{"formula": "triclinic Ca2V2O7", "sg": "#2", "xc": "r²SCAN+rVV10", "computed band gap [eV]": 3.22, "expt.": "band gap 2.67 eV (powder, UV-visible absorption edge)"}
{"formula": "Y2Cu2In", "sg": "P4/mbm", "xc": "DFT-r2SCAN", "mass per unit volume [g cm⁻³]": 6.61, "E_compound − E_competing phases [meV per atom]": -25, "cohesive energy of the solid [eV/atom]": 4.12, "DOS(EF) [per eV per atom]": 0.80}
{"formula": "monoclinic Mo3Al2Si4", "sg": "#5", "xc": "DFT-r2SCAN", "V/N [Å^3/atom]": 13.9}
{"formula": "SmThN2", "sg": "R-3m", "xc": "DFT-PBEsol", "V/N [Å^3/atom]": 16.4}
{"formula": "orthorhombic InGa2N3", "sg": "#36", "xc": "r²SCAN with the gap of HSE06, with independent particles", "maximum refractive index over all polarization directions at a wavelength of 1550 nm": 2.38}
{"formula": "tetragonal Cu2GaBSe4(121) surface", "sg": "#82", "xc": "r²SCAN+rVV10", "remark": "may be polar", "surface formation energy [J/m^2]": 0.72}
{"formula": "cubic Mn2Ga3", "sg": "#213", "case": "no spin", "xc": "DFT-r2SCAN", "mass per unit volume [g cm⁻³]": 8.29, "cohesive energy of the solid [eV/atom]": 2.81, "DOS(EF) [per eV per atom]": 0.494}
{"formula": "Sc2BiSe", "sg": "R-3m", "xc": "phonons alone in r²SCAN, at 300 K", "electron mean free path λ at 300 K (r2SCAN) [nm]": 4.2}
{"formula": "orthorhombic Tb4O4S3", "sg": "#38", "xc": "r²SCANh", "remark": "4f levels left out", "computed band gap [eV]": 3.10}
{"formula": "HgCd2", "sg": "I4/mmm", "xc": "Ziman's formula (on r²SCAN's electron-phonon coupling, with PBEsol's spin-orbit correction)", "relative increase in electron-phonon resistivity with temperature at 300 K in r²SCAN (spin-orbit correction included, if any) [% per K]": 0.336}
{"formula": "rhombohedral CaMgS2", "sg": "#166", "xc": "r²SCAN+rVV10", "lattice contribution to the thermal conductivity at 300 K, maximized over direction (Boltzmann equation, r2SCAN functional) [W/mK]": 12.04, "κL enhancement of the isotopically pure crystal over natural abundance at 300 K in r2SCAN with van der Waals interactions [%]": 4.3}
{"formula": "Mg2MnF6", "sg": "P42/mnm", "xc": "DFT-r2SCAN", "mass per unit volume [g cm⁻³]": 3.47, "E_compound − E_competing phases [meV per atom]": 8, "cohesive energy of the solid [eV/atom]": 4.84}